Compound & Symmetry & System & Method & Result & lab value \\
\hline
CsTh$_3$Sb$_4$ (0001) surface & R-3m & alternate slab termination & PBE & E$_{surf}$ 0.51 J m-2 & - \\
Hg2GeO4 & Ccce & - & r2SCAN+rVV10 & volume per atom 13.5 Å³ per atom & Hg2GeO4 (Fddd): volume 14.35 Å³/atom (diffraction) \\
La$_3$PbB & Pm-3m & - & r²SCAN & magnetic moment per atom 0.00 μB per atom & - \\
LaRh$_3$Al$_2$ & P6/mmm & - & r²SCAN & density ρ 7.97 g cm⁻³; formation energy with respect to competing phases 94 meV atom⁻¹; cohesive energy 5.53 eV per atom; N(E$_F$) 0.52 per eV per atom & - \\
ScMnAs & P-62m & - & r²SCAN & ΔE for the lowest-energy site swap of two unlike atoms 1.59 eV & - \\
Rb$_3$Pb$_2$F$_{11}$ & I4/mmm & - & HSE06 & theoretical minimum direct energy gap 5.09 eV & - \\
YRhSi3 & I4mm & (101) surface & r²SCAN & E$_{surf}$ 1.38 J m-2 & - \\
Y$_2$Ni$_2$O$_7$ & Fd-3m & ion: Cu, by: interstitial, directions: 1 & r2SCAN (on a learned potential's structures, which DFT didn't relax again where its forces were small, with any size correction from that potential's own relaxations) & E$_m$(Cu_i) 2.90 eV & - \\
YPd$_2$Ga$_3$ & P6/mmm & - & r²SCAN & density ρ 8.19 g cm⁻³; formation energy with respect to competing phases 7 meV atom⁻¹; cohesive energy 4.26 eV per atom; N(E$_F$) 0.32 per eV per atom & - \\
potassium hexafluoroplatinate(IV) & Fm-3m & - & GW (G0W0@r2SCAN) & theoretical bandgap energy 7.21 eV & - \\
AuZn (B2) at Zn richness 0.8 & - & - & PBE & ⟨γ⟩ 0.748 J m-2; average work function 4.60 eV & - \\
YBi3(AsO4)4 & P1 & - & DD-r2SCANH with spin-orbit coupling & theoretical bandgap energy 5.40 eV & - \\
paralaurionite (lead hydroxychloride) & - & - & HSE06 & theoretical minimum direct energy gap 3.79 eV & - \\
Ba3Tm2O5Cl2 & I4/mmm & - & r²SCAN & formation enthalpy -3.40 eV per atom & - \\
ScNi3Ru3P4 & P-6 & (20-21) surface & RPBE & dissociative adsorption barrier of gas-phase CO (RPBE) 0.52 eV; DFT-RPBE CO dissociation barrier relative to the adsorbed molecule 2.59 eV; RPBE transition-state energy for CO dissociation 0.52 eV; DFT-RPBE adsorption energy E$_{ad}$ of molecularly adsorbed CO -2.08 eV; final-state energy E$_{FS}$ for CO dissociation (adjacent fragments, RPBE) -0.17 eV & - \\
thallium hexafluoroaluminate (0 0 1) surface & C2/m & - & r2SCAN+rVV10 & E$_{vac}$ − E$_{VBM}$ 6.31 eV & - \\